Simulation summary

Within GGA-PBE, SrCu2O2 [I41/amd, no. 141] (+1.6% equibiaxial strain in (001)) is found to have a cell parameter a of 5.640 Å, a unit-cell edge length c of 9.751 Å, a density ρ of 5.282 g/cc, a mean NN distance of 1.975 Å, a shortest center-to-vertex distance in the Cu coordination polyhedron of 1.856 Å and a d_max from Cu to its first coordination shell of 1.856 Å. In the lab, unstrained SrCu2O2 (I41/amd) shows a = 5.469, c = 9.826 Å (powder) and a density of 5.54 g/cm³ (single crystal, X-ray density, X-ray diffraction).
NbWMo2Se8 [P-6m2, no. 187] (-1.5% uniaxial deformation along [1-100]) was studied in GFN1-xTB (tight binding) (remark: doubtful: it relaxed to a cell whose proportions differ from the given one's by over 8%), where its N(E) within ~0.4 eV of EF equals 0.345 states/eV per atom, its elastic strain energy equals 1.647 meV atom⁻¹ and its uniaxial stress σ (positive in tension) equals -1.950 GPa.